Calculations on Y2Si2O7 (C2/c) with HSE06 yield a calculated least direct gap of 6.22 eV.

Calculations on ZnMo (#38) with r²SCAN+rVV10 yield a shear modulus of 72 GPa and a Young's modulus of 189 GPa.

With HSE06 with independent particles, we obtain for tristrontium silicate (#130) (wavelength: 405) an absorption coefficient at 405 nm on HSE06's bands of 0 per μm, an electronic permittivity by independent particles on HSE06's bands of 3.01 and a Abbe number on HSE06's bands of 56.5.

Calculations on Nb3ZrC4 (#166) with r2SCAN yield a formation energy of -0.74 eV per atom.

With r2SCAN, we obtain for Ra2LaSbO6 (Fm-3m) a shear modulus of 63 GPa and a Young's modulus of 162 GPa.

Calculations on Ti6C5 (#12) with r2SCAN yield a net magnetic moment of 0.00 μB per atom.

Calculations on ordered AlAs0.25P0.75 (#31) with r2SCAN yield a density of 2.71 g/cm³, an energy above competing phases of 8 meV/atom and a cohesive energy of 4.13 eV/atom.

With r2SCAN, we obtain for Au4Ti4C3 (#166) a formation energy of -0.68 eV per atom.

Calculations on an In3Pt2RuLa3(11-21) slab (#189) with r2SCAN (remark: on the RuIn side of (11−21), nearest to Ru) yield an energy of CH4's fragments side by side in r2SCAN of 0.26 eV.

Calculations on MoAlZnO4 (#160) with r2SCAN yield a bulk modulus of 217 GPa.

Calculations on Au3Pt4Pd2 (#71) with r2SCAN (remark: the magnetic order is undecided) yield a largest atomic moment of 0.20 μB, a magnetisation of 0.06 T, a size of the spin polarisation at Fermi level of 3 % and a lead of parallel spins over the best other order of 1 meV per magnetic atom.

With PBEsol, we obtain for cubic tin tungstate a volume of 16.3 Å³ per atom. In experiments on SnWO4 (Pnna), the volume is 13.65 Å³/atom (diffraction).